AsCl5 (arsenic(V) chloride) [P63/mmc] | MACE-MPA-0+D3(BJ) (machine-learned potential) | volume per atom: 27.5 Å^3/atom
KLiMnCl6 [P312] | hybrid DFT (HSE06) | volume per atom: 26.9 Å^3/atom
Al3 N4 Y1 [R3m] | DFT (r2SCAN) | volume per atom: 12.1 Å^3/atom
Cd1 Cs4 Ge2 Zn1 [C2/m] | DFT (PBEsol) | volume per atom: 38.2 Å^3/atom
Li2 S3 U1 [C2/m] | DFT (PBEsol) | volume per atom: 18.8 Å^3/atom
K2MnGeF6 [R-3], spins parallel | DFT (PBEsol) | volume per atom: 15.4 Å^3/atom
Cu1 Nb9 [Cmmm] | PET-OMat-S (machine-learned potential) | volume per atom: 17.7 Å^3/atom
Ag1 Au1 Pd2 W2 [Imma] | EAM (force field) | volume per atom: 16.6 Å^3/atom
Sc3Ga2Al2N7 [R3m] | hybrid DFT (HSE06) | volume per atom: 9.9 Å^3/atom
NiSi (nickel monosilicide) [C2/m] | r²SCAN+SOC | volume per atom: 11.9 Å^3/atom; vs expt.: NiSi (Pnma): volume = 12.15 Å³/atom (diffraction)
Ni3 Pb1 [Pm-3m] | DFT (r2SCAN) | volume per atom: 13.4 Å^3/atom
Ag1 F6 Rb1 [R-3] | PET-MAD-S 1.6+D3(BJ) (machine-learned potential) | volume per atom: 15.1 Å^3/atom
SrZrO3 (strontium zirconium trioxide) [R-3c] | hybrid DFT (HSE06) | volume per atom: 13.9 Å^3/atom; vs expt.: SrZrO3 (Pnma): volume = 13.79 Å³/atom (diffraction)
SbCl5 (antimony(V) chloride) [P21/c], pressure: 4 GPa | r²SCAN+D4 | volume per atom: 23.0 Å^3/atom; vs expt.: SbCl5 (P21/c) at ambient pressure: volume = 27.27 Å³/atom (diffraction)
L12 Au3Cu, biaxial ε_∥ = +2%, (111) plane | EAM (force field) | volume per atom: 15.6 Å^3/atom; vs expt.: unstrained Au3Cu (Pm-3m): volume = 15.58 Å³/atom (diffraction)
Ga5 In3 S3 Se5 [P3m1], biaxial ε_∥ = -1.5%, (0001) plane | PET-OMat-S+D3(BJ) (machine-learned potential) | volume per atom: 24.6 Å^3/atom